Computed values

## YLuSi2O7 [C2/m, no. 12], (100)-plane biaxial strain: -1%
r2SCAN+rVV10 results
directionally averaged hole effective mass (harmonic mean): 2.776 m0

## Pt5InP [P4/mmm, no. 123], (001)-plane biaxial strain: +0.75%
MACE-MPA-0 (machine-learned potential) results
strain energy per atom: 1.584 meV atom⁻¹
average in-plane stress (tensile positive): 2.061 GPa

## L12 TaCo3, (111)-plane biaxial strain: +3%
DFT (PBEsol) results
unit cell dimension a: 3.640 Å
calculated density: 12.33 g/cm^3
⟨dNN⟩: 2.534 Å
smallest first-neighbour distance of cobalt: 2.534 Å
d_max from Co to its first coordination shell: 2.613 Å
strain component in the direction normal to (111): -1.677 %
experimental value: unstrained TaCo3 (α, Cu3Au type, Pm-3m): a = 3.647 Å (metastable phase, X-ray diffraction), density 12.25 g/cm³ (X-ray density, metastable phase, X-ray diffraction)

## Cu2In3 [C2/m, no. 12], pressure: 7.5 GPa
DFT (PBEsol) results
volume per atom: 17.4 Å³/atom

## ordered Zr0.75Ti0.25N [P4/mmm, no. 123]
DFT-LDA results
density of electronic states g(E) within roughly 0.2 eV on either side of the Fermi level: 0.380 states/eV per atom

## Pb5C3Ge2 [P3m1, no. 156]
rev-vdW-DF2 results
density of electronic states g(E) within roughly 0.2 eV on either side of the Fermi level: 0.293 states/eV per atom

## Ca2BiTaO6 [P4/mmm, no. 123], fixed Sr2BiTaO6 cell
LAK results
density of electronic states g(E) within roughly 0.2 eV on either side of the Fermi level: 0.085 states/eV per atom

## Ta2TiVC4 [Pmmm, no. 47]
DFT (PBEsol) results
volume per atom: 10.3 Å³/atom

## ordered Ga0.5Al0.5 [R-3m, no. 166]
r2SCAN meta-GGA results
volume per atom: 16.5 Å³/atom

## Co2NiSn6 [P-3m1, no. 164]
DFT-LDA results
remark: without LO-TO splitting
top zone-centre optical mode: 221 cm-1

## ordered SrZr0.5Ti0.5O3 [I4/m, no. 87]
LDA+U results
remark: doubtful: it includes the strain energy of another functional's geometry
ΔE relative to P4/mmm: -38.30 meV atom⁻¹

## Pt5Ni3 [Cmm2, no. 35]
DFT (PBE) results
unit cell dimension a: 5.451 Å
b: 7.620 Å
unit-cell parameter c: 5.426 Å
calculated density: 16.97 g/cm^3
⟨dNN⟩: 2.627 Å
smallest first-neighbour distance of nickel: 2.581 Å

## NaAg2 [Fd-3m, no. 227]
vdW-DF-cx results
volume per atom: 20.4 Å³/atom
experimental value: volume 20.72 Å³/atom (diffraction)

## KCoF3 [P4/mmm, no. 123], +0.8% [110] uniaxial strain
MACE-MPA-0 (machine-learned potential) results
volume per atom: 14.3 Å³/atom
experimental value: unstrained KCoF3 (Pm-3m): volume 13.49 Å³/atom (diffraction)

## AlAg3 [Pm-3m, no. 221]
DFT (PBEsol) results
calculated density: 8.967 g/cm^3
⟨dNN⟩: 2.842 Å
unit cell dimension a: 4.019 Å
avg. NN distance at the Ag site (12 neighbors): 2.842 Å
experimental value: AlAg3 (Mn type (cP20), P4332): density 8.7 g/cm³

## WC [P6_3mc, no. 186]
PET-MAD-S 1.6 (machine-learned potential) results
C44: 17.49 GPa
Poisson's ratio (Hill): 0.433
longitudinal sound speed in the polycrystalline material: 4.886 km/s
polycrystalline transverse sound velocity: 1.683 km/s
elastic-constant Debye temperature TD: 245.2 K
experimental value: WC (P-6m2): longitudinal speed of sound 7.18 km/s (ceramic, 98.5% dense, sound velocity measurement), transverse speed of sound 3980 m/s, Debye temperature 493 K (calorimetric); WC (hexagonal, P-6m2): Poisson's ratio 0.22

## hexagonal close-packed Ti
SevenNet-l3i5 (machine-learned potential) results
remark: without LO-TO splitting
top zone-centre optical mode: 111 cm-1

## TaSi3C4 [Cm, no. 8]
PET-OMAD-S (machine-learned potential) results
arithmetic mean of the Voigt and Reuss shear moduli: 115.5 GPa
polycrystalline Young's modulus (Hill): 292.2 GPa
Poisson's ratio (Hill): 0.265
longitudinal sound speed in the polycrystalline material: 7.686 km/s
polycrystalline transverse sound velocity: 4.344 km/s
elastic-constant Debye temperature TD: 654.3 K

## CoCuAl2 [R3m], +3% biaxial strain in the (10-10) plane, other dimensions held
DFT (PBE) results
density of electronic states g(E) within roughly 0.2 eV on either side of the Fermi level: 0.774 states/eV per atom
average Fermi velocity: 3.077 10⁵ m/s
DOS spin polarization near EF: -48.08 %
largest local magnetic moment (spin contribution): 1.241 μB
strain energy per atom: 17.34 meV atom⁻¹
average in-plane stress (tensile positive): 6.558 GPa

## HfGeO4 [Cmmm, no. 65]
DFT (PBEsol) results
directionally averaged hole effective mass (harmonic mean): 1.640 m0

## ordered LiTa0.5Nb0.5O3 [R-3, no. 148], pressure: 6 GPa
mBJ results
calculated energy band gap: 3.92 eV

## marcasite FeS2, +1.6% [001] uniaxial strain
DFT-LDA results
softest optical mode frequency at q = 0 (negative if unstable): 211.6 cm-1

## ordered Sn0.5Si0.5O2 [F-43m, no. 216]
GW (G0W0 from LDA) results
calculated energy band gap: 6.14 eV

## beta1-NiZn, +0.5% [110] uniaxial strain
DFT (PBEsol) results
density of electronic states g(E) within roughly 0.2 eV on either side of the Fermi level: 0.316 states/eV per atom

## TiSiO4 [F-43m, no. 216]
PBE+U results
volume per atom: 21.0 Å³/atom

## ScTaO4 [Cmc21]
DFT (PBEsol) results
unit cell dimension a: 3.718 Å
b: 15.68 Å
unit-cell parameter c: 5.193 Å
calculated density: 6.359 g/cm^3
⟨dNN⟩: 1.955 Å

## Ga3NAs2 [P3m1, no. 156], -1% [0001] uniaxial strain
MACE-MPA-0 (machine-learned potential) results
volume per atom: 19.5 Å³/atom

## 1T-HfS2, (0001) biaxial strain, ε∥ = -3%, ε⊥ = 0
HSE03 results
calculated minimum vertical band gap: 2.188 eV

## NaBaCeSbO6 [F-43m, no. 216]
MACE-MPA-0 (machine-learned potential) results
enthalpy of formation: -2.57 eV per atom

## Mg3ZnSe4 [P3m1]
r2SCAN meta-GGA results
enthalpy of formation: -1.30 eV per atom

## LaRe3Si2 [P6/mmm, no. 191]
DFT (PBEsol) results
unit cell dimension a: 5.436 Å
unit-cell parameter c: 3.998 Å
calculated density: 12.23 g/cm^3
⟨dNN⟩: 2.641 Å
smallest first-neighbour distance of silicon: 2.541 Å
d_max from Si to its first coordination shell: 2.541 Å

## PtZnSb2 [P-3m1]
DFT-LDA results
calculated density: 10.04 g/cm^3
⟨dNN⟩: 2.654 Å
unit cell dimension a: 4.351 Å
unit-cell parameter c: 5.087 Å
avg. NN distance at the Sb site (6 neighbors): 2.817 Å